DFT results

compound; symmetry; system; theory; result; experimental value
tetragonal PbTiO3; P4mm; -; revPBE; volume 14.4 Å³ per atom; volume = 12.62 Å³/atom (298 K, diffraction)
trigonal Mg2PCl; P3m1, trigonal; -; PET-MAD-S 1.6 (machine-learned potential); "elastic constant C44 11.38 GPa; Poisson's ratio (Hill average) 0.326; longitudinal speed of sound in a polycrystal 6.085 km/s; transverse speed of sound in a polycrystal 3.092 km/s; elastic Debye temperature 371.1 K"; -
hexagonal ordered W0.5Mo0.5S2; P-6m2, hexagonal; +2.4% biaxial strain in the (0001) plane, other dimensions held; HSE06@PBE; theoretical band gap 1.12 eV; unstrained W0.5Mo0.5S2 (alloy, P63/mmc): band gap = 1.4 eV (photoluminescence at ambient conditions)
trigonal ordered Ge0.5Si0.5O2; P321, trigonal; -; PBE0@PBE; theoretical smallest direct gap 6.612 eV; -
periclase (MgO); -; -; DFT-PBEsol; static permittivity 10.4; static permittivity = 9.7 (298 K)
SnGe2SiO8; Imm2; -; DFT-r2SCAN; volume 9.6 Å³ per atom; -
Cd3Hg3Be5ZnS12; P31m; -1.5% biaxial strain in the (0001) plane; HSE06@PBE; theoretical band gap 1.66 eV; -
HfCo4Al8; I4/mmm; -; DFT (LDA); theoretical band gap 0.00 eV; -